Computed values

Formula & Space group & System & experimental value & Method & Remark & Result \\
\hline
ScAlN$_2$ & P3m1 & - & - & DFT (PBEsol) & - & elastic constant C33 177.6 GPa; elastic constant C44 72.36 GPa; Poisson's ratio (Hill average) 0.330; longitudinal speed of sound in a polycrystal 8.541 km/s; transverse speed of sound in a polycrystal 4.298 km/s; elastic Debye temperature 622.3 K \\
Al$_2$NP & R3m & (0001) biaxial strain, ε$_∥$ = +1.5%, ε$_⊥$ = 0 & - & PET-MAD-S 1.6 (machine-learned potential) & - & energy relative to the unstrained cell 5.473 meV/atom; mean in-plane stress, positive in tension 3.759 GPa \\
Si & - & sheet & - & RPBE & without LO-TO splitting & top optical phonon 578 cm⁻¹ \\
ScCu$_2$InO$_4$ & C2/m & - & - & MACE-MPA-0 (machine-learned potential) & without LO-TO splitting & top optical phonon 635 cm⁻¹ \\
ZrNbC$_2$ & R-3m & - & - & DFT (PBEsol) & - & density of states within about 0.2 eV of the Fermi level 0.295 states/eV per atom \\
NaLiAs$_2$Se$_4$ & Cm & uniaxially strained by -2% along [010] & - & hybrid DFT (HSE06) & - & calculated smallest direct gap 0.883 eV \\
HfMoSeTe$_3$ & P3m1 & +2% biaxial strain parallel to (0001) & - & rev-vdW-DF2 & - & density of states within about 0.2 eV of the Fermi level 0.242 states/eV per atom; energy relative to the unstrained cell 6.987 meV/atom; mean in-plane stress, positive in tension 2.356 GPa \\
CoAgAl & I4mm & uniaxially strained by +1.6% along [001] & - & DFT (r2SCAN) & doubtful & density of states within about 0.2 eV of the Fermi level 0.455 states/eV per atom \\
Ca$_2$SSe & P-6m2 & - & - & DFT (PBE) & - & volume 30.4 Å³ per atom \\
γ-Li$_3$PO$_4$ & - & -2% biaxial strain parallel to (001) & Li3PO4 (Pnma): a = 10.475, b = 6.115, c = 4.923 Å (diffraction, on the paper's own axes); unstrained Li3PO4 (orthorhombic (S1_2), Pnma): density 2.45 g/cm³ & DFT (PBEsol) & - & lattice constant a 10.27 Å; lattice constant b 5.982 Å; lattice constant c 4.992 Å; density 2.508 g/cm³; mean distance to the nearest neighbour 1.682 Å; shortest distance from O to its first shell of neighbours 1.544 Å \\
zinc-blende SiGe & F-43m & at 2 GPa & Si0.5Ge0.5 (diamond-type random alloy, Fd-3m): highest zone-centre phonon 490 cm⁻¹ (film, 300 K, Raman scattering) & PET-OMat-S (machine-learned potential) & without LO-TO splitting & top optical phonon 409 cm⁻¹ \\
HfZrNi$_6$ & P-6m2 & - & - & PET-OMat-S (machine-learned potential) & - & shear modulus (Hill average) 73.88 GPa; Young's modulus (Hill average) 194.7 GPa; elastic constant C11 278.3 GPa; elastic constant C12 127.4 GPa; elastic constant C13 120.3 GPa; elastic constant C33 308.6 GPa \\
WMoSeTe3 & - & sheet & - & DFT (PBE) & - & calculated band gap 1.19 eV \\
3R-MoSSe & - & - & - & PBE+D3(BJ) & - & lowest optical phonon at the zone centre (negative if imaginary) 206.2 cm⁻¹ \\
h-BN & - & +1.5% biaxial strain parallel to (0001) & unstrained BN (h-BN, P63/mmc): band gap 5.9 eV (approximate) & rev-vdW-DF2 & - & calculated band gap 3.41 eV \\
In$_3$GaTe$_2$Se$_2$ & P3m1 & +1% biaxial strain parallel to (0001) & - & PET-OMAD-S+D3(BJ) (machine-learned potential) & - & volume 29.1 Å³ per atom \\
Fe$_2$AsI & - & freestanding sheet & - & DFT (PBEsol) & - & density of states within about 0.2 eV of the Fermi level 0.608 states/eV per atom; spin polarisation near the Fermi level -8.87 %; largest spin moment on one atom 2.520 μB \\
Zn$_2$SSe & P3m1 & +1% biaxial strain parallel to (0001) & - & PET-OMat-S (machine-learned potential) & - & volume 22.2 Å³ per atom \\
Ge$_2$N$_2$O & Cmc2$_1$ & - & - & hybrid DFT (HSE06) & - & calculated band gap 3.97 eV \\
TiSi & Cmmm & - & - & PET-OMAD-S (machine-learned potential) & - & lowest optical phonon at the zone centre (negative if imaginary) 188.4 cm⁻¹ \\
WTiO$_4$ & Cmmm & -1% biaxial strain parallel to (010) & - & DFT (PBE) & - & density of states within about 0.2 eV of the Fermi level 0.601 states/eV per atom; energy relative to the unstrained cell 4.508 meV/atom; mean in-plane stress, positive in tension -6.311 GPa \\
GeSn$_4$C$_5$ & R3m & - & - & r²SCAN+rVV10 & - & density of states within about 0.2 eV of the Fermi level 0.338 states/eV per atom \\
NiPdSi$_2$ & P2$_1$/m & same cell size and shape as PtPdSi$_2$ & - & DFT-LDA & - & calculated band gap 0.00 eV \\
LaNbO$_4$ & Cmmm & - & - & DFT (PBE) & - & hole mass (harmonic mean over directions) 1.354 m_e \\